Calculated properties

Crystal, Space group, System, Functional, Remark, Result, measured
CrFeNi2P2, No. 189, "biaxial ε∥ = +1.5%, (0001) plane", GGA-PBE, -, volume 11 Å³/atom, -
GeS4Sb2, No. 160, -, r2SCAN+rVV10, without LO-TO splitting, top zone-centre optical mode 296 cm^-1, -
Co2NiRuSi8, No. 12, "biaxial ε∥ = +0.5%, (010) plane", GGA-PBE, -, calculated band gap 0.0 eV, -
InN6Sc4Y, No. 38, "biaxial ε∥ = +1.2%, (001) plane", r2SCAN meta-GGA, -, strain energy 2.416 meV per atom; half-trace of the in-plane stress tensor (compression negative) 2.354 GPa, -
AsGa6Sb5, No. 8, -, r2SCAN meta-GGA, doubtful: the gap is so narrow that the bands may be crossed or inverted, calculated minimum direct energy gap 0.134 eV, -
BiMg3, No. 221, -, r2SCAN meta-GGA, -, bulk modulus B 44 GPa, -
Ba3O9Ti2Zr, No. 65, "biaxial ε∥ = -0.8%, (001) plane", rigid-ion Morse (force field), -, strain energy 1.671 meV per atom; half-trace of the in-plane stress tensor (compression negative) -2.527 GPa, -
CMoTi, No. 156, uniaxial [0001] strain of +0.5%, GGA-PBEsol, -, volume 12 Å³/atom, -
Ba2O6TiZr, No. 123, external pressure of 4.5 GPa, GGA-PBE, -, calculated band gap 1.9 eV, "Ba2O6TiZr (alloy, Pm-3m) at ambient pressure: band gap 3.3 eV (diffuse reflectance)"
AuIn2, No. 225, -, GGA-PBEsol, -, volume 23 Å³/atom, volume 22.91 Å³/atom (diffraction)
C3Nb4Ta2, No. 12, "50% unlike-species pairs, C2/m ordering", r2SCAN meta-GGA, -, volume 14 Å³/atom, -
21R-CSi, -, "(0001) in-plane biaxial strain of +1.6%, no out-of-plane cell relaxation", vdW-DF-C09, -, hole effective mass (harmonic mean over directions) 0.500 m_0, "unstrained CSi (alpha, wurtzite, P63mc): hole mass 1 m_e (300 K)"
Ge6Si5Ta, No. 25, -, GGA-PBE, doubtful, DOS within ~0.4 eV of EF 0.296 states/eV per atom, -
Pd, -, -, GGA-PBEsol, -, volume 15 Å³/atom, volume 14.75 Å³/atom (diffraction)
Cd6S2SeTe3, Cm, -, DFT-LDA, -, formation enthalpy -0.5 eV/atom, -
MoS2Te2W, -, "two-dimensional crystal, +3% in-plane biaxial strain", SCAN, -, VBM depth below vacuum 5.3 eV, -
NiO, No. 166, -, MACE-MPA-0 (machine-learned potential), -, volume 10 Å³/atom, NiO (Fm-3m): volume 9.11 Å³/atom (diffraction)
CsCl-type AlPd, -, external pressure of 5 GPa, GGA-PBEsol, without LO-TO splitting, top zone-centre optical mode 256 cm^-1, -
AcN, No. 186, -, rSCAN, -, volume 25 Å³/atom, -
MoS6Sn2, No. 12, -, rev-vdW-DF2, -, minimum first-shell coordination distance d_min of Sn 2.560 angstrom; maximum first-shell Sn–neighbour separation r_max 2.630 angstrom, -
N3NbZr2, No. 139, "uniaxial ε_[001] = +1.5%, ε⊥ = 0", GGA-PBEsol, -, DOS within ~0.2 eV of EF 0.406 states/eV per atom, -
GeO6SnZn2, No. 146, -, mBJ, -, calculated band gap 3.0 eV, -
CoFe2Ni, No. 63, keeping the Fe2CoPd lattice, GGA-PBEsol, -, magnetic moment per atom 2.0 Bohr magnetons per atom, -
AgCl6Cs2Y, No. 225, "biaxial ε∥ = -1%, (001) plane", GGA-PBEsol, -, strain energy 1.020 meV per atom; half-trace of the in-plane stress tensor (compression negative) -0.512 GPa, -
CdI2-type I2Mg, -, -, PBE+D3(BJ), -, volume 33 Å³/atom, "volume 34.18 Å³/atom (150 K, diffraction)"
HgSeSnTe, No. 25, uniaxial [001] strain of -1%, SCAN, -, volume 28 Å³/atom, -
CN3Nb2Ta2, No. 187, "biaxial ε∥ = +0.8%, (0001) plane", SevenNet-l3i5 (machine-learned potential), -, volume 11 Å³/atom, -
CrInNa2O4, No. 12, "biaxial ε∥ = -1.5%, (001) plane", GGA-PBE, -, maximum first-shell Cr–neighbour separation r_max 2.070 angstrom; ε⊥ (normal to the (001) plane) 0.823 %, -
rhombohedral F3Sc, No. 167, keeping the InF3 lattice, revPBE, -, calculated minimum direct energy gap 6.016 eV, -
Co3Y, No. 166, "biaxial ε∥ = -1.6%, (0001) plane", PET-OMat-S (machine-learned potential), -, strain energy 4.581 meV per atom; half-trace of the in-plane stress tensor (compression negative) -3.382 GPa, -
HgS, P63mc, -, Stillinger-Weber (force field), -, volume 25 Å³/atom, HgS (F-43m): volume 25.05 Å³/atom (diffraction)
WZrS3Se, P3m1, -, GFN1-xTB (tight binding), doubtful: it relaxed to a cell whose proportions differ from the given one's by over 8%, volume 20 Å³/atom, -